Calculated properties

Q: What does HSE06 give for Bi2IBr (No. 12)?
A: The computed least direct gap is 1.05 eV.
In the lab, BiBr0.5I0.5 (alloy, C2/m) shows a band gap of 0.1 eV (77 K, laser ARPES on cleaved).

Task: estimate the an optimally tuned hybrid (PBE-based) result for Sn2Rb2O3 (No. 166).
Answer: tuned share of exact exchange at short range 39.1 % and spread of the Wannier function that it's tuned on 4.26 Å²

Q: What does PBEsol give for ThRuSi2 (Cmcm)?
A: The density is 8.84 g/cm³ and the states at Fermi level is 0.68 per eV per atom.

Q: What does PBEsol give for TaYC2 (No. 166)?
A: The energy of formation is -0.57 eV/atom.

Q: What does r2SCAN+rVV10 give for Al2GaAsS3 (No. 8)?
A: The energy of formation is -0.93 eV/atom.

Q: What does PBE with independent particles and HSE06's gap give for K3ICl4 (No. 164) (gap: HSE06, wavelength: 589, thickness: 500)?
A: The electronic permittivity by independent particles is 2.72.

Task: estimate the Boltzmann equation in PET-MAD, on a structure that the potential relaxed and DFT didn't result for KBaI3 (Pnma) (temperature: 300).
Answer: mean lattice thermal conductivity at 300 K by the Boltzmann equation in a learned potential 0.41 W/(m K), lattice thermal conductivity in its best direction at 300 K by the Boltzmann equation in a learned potential 0.43 W/(m K), lattice thermal conductivity in its worst direction at 300 K by the Boltzmann equation in a learned potential 0.41 W/(m K), ratio of the best direction's lattice thermal conductivity to the worst's at 300 K by the Boltzmann equation in a learned potential 1.05, mean lattice thermal conductivity with one isotope of each element at 300 K by the Boltzmann equation in a learned potential 0.41 W/(m K) and mean width of the phonons, as a share of their frequency, at 300 K by the Boltzmann equation in a learned potential 5.6 %

Q: What does r2SCAN+rVV10 give for NIO5 (No. 8)?
A: The density is 3.04 g/cm³, the energy above competing phases is 96 meV/atom and the cohesive energy is 3.08 eV/atom.

Task: estimate the r²SCAN result for NaC3 (P-3m1).
Answer: computed band gap 0.00 eV

Task: estimate the r²SCAN result for α-ZrI2 (No. 11) (remark: or more).
Answer: electron mass in the heaviest direction 50 mₑ

Task: estimate the DD-r2SCANH with spin-orbit coupling result for VYBa2O6 (No. 38).
Answer: excess of the least direct gap over the band gap by DD-r2SCANH 0.07 eV

Task: estimate the r²SCAN result for Be2Pd2Th (No. 139).
Answer: phonon-limited resistivity at 300 K 22.8 μΩ cm

Task: estimate the HSE06 result for CdSiN2 (I-42d).
Answer: computed least direct gap 3.59 eV

Q: What does PBEsol give for NaPd2In (I4/mmm)?
A: The density is 8.70 g/cm³ and the states at Fermi level is 0.25 per eV per atom.

Task: estimate the r²SCAN result for TaSeS (P63mc).
Answer: width of the clear window above the lowest plasmon 0.63 eV, width of the hyperbolic range of photon energy 0.35 eV, yellowness b* -3, least plasma energy over polarisations 0.80 eV and transmittance of daylight through a film 200 nm thick 2 %

Q: What does HSE06+D3 give for Zn4Se2I3Br (No. 25)?
A: The computed band gap is 2.96 eV.

Task: estimate the HSE06 result for SnNa2TeO6 (No. 148).
Answer: net moment 0.00 μB/atom

Task: estimate the HSE06 result for CuAgLu2Te4 (No. 156).
Answer: computed band gap 1.37 eV

Task: estimate the r²SCAN result for Lu3B2N2 (No. 166).
Answer: share of sunlight that a flat surface absorbs 65 %, plasmonic quality −ε1/ε2 at 633 nm 0.00, reflectance at 633 nm 31 % and transmittance of daylight through a film 10 nm thick 46 %

Q: What does r2SCAN+U give for MnBr2 (I-42d)?
A: The largest atomic moment is 4.43 μB, the magnetisation is 0.00 T and the lead of parallel spins over the best other order is -36 meV per magnetic atom.
Measurements on MnBr2 (trigonal, P-3m1) find an ordered moment of 5 μB (for Mn, 1.35 K).

Task: estimate the r²SCAN result for chalcopyrite AgGaS2 (I-42d).
Answer: density 4.66 g/cm³, energy above competing phases -79 meV/atom and cohesive energy 3.54 eV/atom
In the lab, AgGaS2 (I-42d) shows a density of 4.72 g/cm³ (chalcopyrite, X-ray).

Task: estimate the r²SCAN result for Mo2BaK2O8 (No. 166).
Answer: energy of formation -2.51 eV/atom

Task: estimate the r2SCAN+D4 result for HfAs2Se2 (No. 164).
Answer: net moment 0.00 μB/atom

Q: What does r²SCAN give for SrZnO2 (Pnma)?
A: The hole mass in the heaviest direction is 44.15 mₑ, the holes' distance to the next band at their edge is 0.01 eV, the electrons' least distance to the next band, among the states near their edge is 1.27 eV and the holes' least distance to the next band, among the states near their edge is 0.00 eV.